Calculated properties

wurtzite InN; PET-OMat-S+D3(BJ) (machine-learned potential); volume: 15.8 Å³ per atom; vs measured: volume 15.39 Å³/atom (diffraction)
Mn₂InB₂ [Cmmm, #65]; DFT-PBEsol; volume: 10.2 Å³ per atom
ordered Sc₀.₆₂₅In₀.₃₇₅N [Cmm2, #35]; DFT-PBEsol; volume: 11.7 Å³ per atom
rock salt NiO; DFT-PBEsol (remark: not the ground state); volume: 8.7 Å³ per atom; vs measured: volume 9.11 Å³/atom (diffraction)
Ga2Al4As3Sb3 [Pm]; DFT-PBEsol; volume: 25.8 Å³ per atom
C14 Laves phase ZrRe₂; DFT-PBEsol; volume: 17.1 Å³ per atom
Na₂S₃ [Cmc2₁, #36]; vdW-DF-cx; volume: 20.9 Å³ per atom
NaHg₂ [P6/mmm, #191]; PET-OMAD-S (machine-learned potential); volume: 23.3 Å³ per atom; vs measured: volume 23.58 Å³/atom (diffraction)
B3 AlAs; PET-OMat-S (machine-learned potential); volume: 23.6 Å³ per atom; vs measured: volume 22.67 Å³/atom (diffraction)
CoAl₂ [P3̄m1, #164]; DFT-PBEsol; volume: 13.3 Å³ per atom
Ni₂PdAu [Pmm2, #25]; EAM (force field); volume: 13.7 Å³ per atom
α-LiAlO₂; DFT-PBE; volume: 8.3 Å³ per atom; vs measured: LiAlO2 (P41212): volume 10.52 Å³/atom (diffraction)